Calculated properties

According to SevenNet-0 (machine-learned potential), Co1 Ni2 Ti1 (No. 123) has a bulk modulus K of 184 GPa.

At the optB88-vdW level, niobium monosulfide (No. 187) ((0001)-plane biaxial strain: +2.25%, cell clamped out of plane) shows a theoretical band-gap energy of 0.00 eV.

At the LDA level, C2CuN2Se2 (C2/m) (at 0.5 GPa) (remark: doubtful) shows a net spin moment of 0.00 Bohr magnetons per atom.

According to PET-OMAD-S (machine-learned potential), Ag1 Cu4 Ir3 (No. 8) ((001)-plane biaxial strain: -1%) has a mean atomic volume of 13.1 Å³ per atom.

At the PBEsol level, Ta3W2CN4 (P3m1) shows an enthalpy of formation of -0.86 eV per atom.

At the PBEsol level, Cu1 Mn2 Nb1 O6 (No. 146) (remark: doubtful) shows an electron effective mass m* of 1.49 m0.

According to HSE06, Sc2Zr3Co2 (C2/m) (at 1.5 GPa) has a mean density of states in a window of roughly ±0.2 eV centred on EF of 0.829 states/eV per atom.

According to r2SCAN, Cu4 Ge1 Sb3 (No. 221) has a lowest q = 0 optical phonon frequency ν_opt (minus sign if imaginary) of 26.10 cm-1.

Experimentally, VO2 (P21/c) has a density of 4.68 g/cm³. At the r2SCAN level, vanadium dioxide (No. 12) shows a ρ of 4.484 g/cm3, an average nearest-neighbour interatomic distance of 1.871 Å, a unit cell dimension a of 13.92 Å, a lattice constant b of 2.830 Å, a c-axis length of 4.698 Å and a β angle of the conventional unit cell of 95.46 °.

According to PET-OMat-S (machine-learned potential), S1 Se3 Zn4 (No. 156) has a mean atomic volume of 22.8 Å³ per atom.

At the MEAM (force field) level, Mg1 Y2 (No. 139) ((100)-plane biaxial strain: +1.5%) shows an E(ε) − E(0) of 2.325 meV per atom and an average in-plane stress (σxx + σyy)/2 (tensile > 0) of 0.855 GPa.

In the lab, Na3YCl6 (P21/c) shows a volume of 25.23 Å³/atom (293 K, diffraction). At the PET-OMAD-S+D3(BJ) (machine-learned potential) level, sodium yttrium chloride (No. 148) shows a mean atomic volume of 25.1 Å³ per atom.

According to MS0, S3 Se1 Sn2 Te2 V1 (No. 8) (using the TaSn2S3Te2Se cell parameters) has a spin polarisation of the electronic states near the Fermi level of 24.97 % and a maximum local spin moment of 1.504 μ_B.

According to LDA, Ba1 Ca3 O4 (No. 65) has a theoretical band-gap energy of 2.44 eV.

According to PET-OMat-S (machine-learned potential), Al6 Ta1 Ti1 (No. 12) has a lowest q = 0 optical phonon frequency ν_opt (minus sign if imaginary) of 144.6 cm-1.

According to HSE06, As3 Ga2 In3 P2 (No. 44) ((010)-plane biaxial strain: -2.4%) has a unit cell dimension a of 4.023 Å, a c-axis length of 28.66 Å, a ρ of 5.281 g/cm3, an average nearest-neighbour interatomic distance of 2.478 Å, a shortest P–X distance (X in the first shell) of 2.382 Å and a d_max from P to its first coordination shell of 2.539 Å.